Simulation summary

Formula; Symmetry; Case; Method; Remark; Result; lab value
CaAlSiH; P3m1, #156; -; HSE06; -; theoretical smallest direct gap 1.68 eV; -
PrCuGa3; I4mm; -; r²SCAN; -; "crystal density 7.39 g/cm³; decomposition energy ΔE_d (compound minus competing phases) -37 meV/atom; electronic density of states at the Fermi level N(E_F) 0.29 per eV per atom"; -
KPt3Si; Pm-3m, #221; -; r2SCAN+rVV10; -; cell volume per atom 19.6 Å³ per atom; -
Li2MgCl4; Cmmm, #65; -; r²SCAN; -; ion-clamped dielectric constant (r²SCAN) 2.74; -
hBN:C,O,Be [C_B at (-1,-1), (0,0), (1,1) + C_N at (-1,-1), (-2,-2), (0,0) + O_N at (-1,0) + Be_B at (1,0), strain ε = (+1.8%, +1.8%)]; -; -; our DFT code (HSE06); -; "ZPL 2.689 eV; HR parameter S 1.31; radiative time constant τ_R 3.17 ns; energy of the triplet above the ground state 2.41 eV"; -
threefold vacancy in polar HfO2 at Δμ(O) = −2 eV; -; -; VASP (HSE06 single points, Freysoldt); -; "trap depth of the first electron 2.49 eV; E_relax for the first trapped electron 1.24 eV; vertical excitation energy of the first trapped electron to the conduction band edge 3.72 eV; defect correlation energy U 0.486 eV; E_b 0.000 eV"; -
Nd2O2(CN2); P63/mmc; -; r²SCAN; -; "mean surface energy of the equilibrium morphology 0.88 J/m^2; area fraction of the dominant facet family in the Wulff shape 59 %; degree of flatness of the equilibrium particle shape 1; elongation of the equilibrium crystal habit 1.44; sphericity Ψ of the equilibrium particle shape 0.89; 5 nm particle formation energy -2.168 eV per atom"; -
rubidium hexafluorozirconate; Immm, #71; -; r²SCAN; -; net spin moment 0.00 μB/atom; -
(N, Ag)-codoped Cu2O (10^15 and 10^20.7 cm⁻³, respectively) grown at 1100 °C and an anion share of 0.85; -; -; HSE06 with PBEsol spin-orbit shift; -; acceptor ionization energy 0.535 eV; -
Sr3Ca5Hf4O16; C2, #5; -; DD-r2SCANH with spin-orbit coupling; -; theoretical energy band gap 6.87 eV; -
(211) ScMo3 surface; Pm-3n, #223; -; r²SCAN; -; WF 3.62 eV; -
LiY2Rh3; R-3m; -; r²SCAN; -; formation energy from the elements -0.61 eV per atom; -
Tb2Cu2In; P4/mbm, #127; -; r²SCAN; -; formation energy from the elements -0.45 eV per atom; -
PbZrSi2O8; P2/c, #13; -; r2SCAN+rVV10; -; "crystal density 5.96 g/cm³; E_coh 6.17 eV per atom"; -
Rh4Ge2SbP; Pm, #6; -; r²SCAN; -; formation energy from the elements -0.61 eV per atom; -
L12 TiPt3; Pm-3m; neutral Ti vacancy, Ti-rich; r²SCAN; -; ΔE_f 2.66 eV; -
Cd4SiTe6; Cc; interstitial H; a hydrogen-like model (on r2SCAN+rVV10's band mass); a hydrogen-like estimate; "donor ionization energy ΔE_D from the conduction band edge 0.02 eV; deepest defect transition level, from the nearer of the VBM and CBM 0.02 eV"; -
ZnTe:Li (N_Li = 10^20 cm⁻³, T_growth = 1000 °C, anion share = 0.98); -; -; HSE (33% exact exchange) defect energies in mass action; -; log10 of the hole concentration in cm⁻³ 19.59; -
fourfold-coordinated vacancy in Y2O3 at Δμ(O) = −4.5 eV; -; -; VASP (PBEsol, Makov-Payne); -; "E_relax for the first trapped electron 0.827 eV; vertical excitation energy of the first trapped electron to the conduction band edge 2.92 eV; E_b 0.000 eV"; -
BaP3; C2/m, #12; -; DD-r2SCANH with spin-orbit coupling; -; excess of the smallest direct bandgap over the fundamental bandgap at the DD-r2SCANH level 0.11 eV; -
Cu2Al3; P-3m1, #164; H interstitial (H_i); r²SCAN; -; "single-atom hydrogen binding energy in the host -0.91 eV; relaxation volume Ω_rel of an interstitial hydrogen atom 3.7 Å3; change in total cell magnetisation on addition of one hydrogen atom 0.00 μ_B"; -
HfZr2; Cmcm; (021) surface; r²SCAN; -; γ_surf 1.81 J/m^2; -
ThBi; Pm-3m; -; GGA-PBE; -; cell volume per atom 30.7 Å³ per atom; -
PtGaGe; Pnma, #62; -; r²SCAN; -; formation energy from the elements -0.27 eV per atom; -
CdI2-type FeBr2; P-3m1; -; r2SCAN+rVV10; -; cell volume per atom 24.9 Å³ per atom; volume = 25.63 Å³/atom (293 K, diffraction)
Li2HfI6; R-3, #148; Te-for-I substitution (TeI); r2SCAN+rVV10, against HSE06's band edges; -; "donor ionization energy ΔE_D from the conduction band edge 2.21 eV; acceptor ionisation energy (E_A − E_V) 1.24 eV; deepest defect transition level, from the nearer of the VBM and CBM 1.24 eV"; -
Sb in +1% strained Ge(001) in the presence of Cl (Δμ = −0.04 eV); -; -; our DFT code (r2SCAN); -; "γ 0.267 J/m^2; average surface stress -0.0301 N/m; absolute chemical potential offset from the nearest phase boundary 0.79 eV; ΔE (segregation) -1.12 eV"; -
EuYAl4; F-43m, #216; -; r²SCAN; -; "crystal density 4.63 g/cm³; decomposition energy ΔE_d (compound minus competing phases) 9 meV/atom; E_coh 3.95 eV per atom; electronic density of states at the Fermi level N(E_F) 0.48 per eV per atom"; -
Y4Ni2ZnSn; I4/mcm, #140; -; r²SCAN; -; formation energy from the elements -0.52 eV per atom; -
Ni6InSb; Fm-3m, #225; -; r²SCAN; the magnetic order is undecided; "maximum local magnetic moment 0.06 μ_B; net magnetization 0.03 T; spin polarization ratio at the Fermi energy (absolute value) 41 %; energy of the lowest non-ferromagnetic order relative to the ferromagnetic state 0.2 meV per magnetic atom"; -
diamond (C) containing 10^19 B atoms/cm³ after growth at 1100 °C; -; -; VASP (PBEsol); an upper limit; log10 of the compensating charge density in e/cm³ 12; -
NbP; Fm-3m; -; r2SCAN+rVV10; -; cell volume per atom 16.1 Å³ per atom; -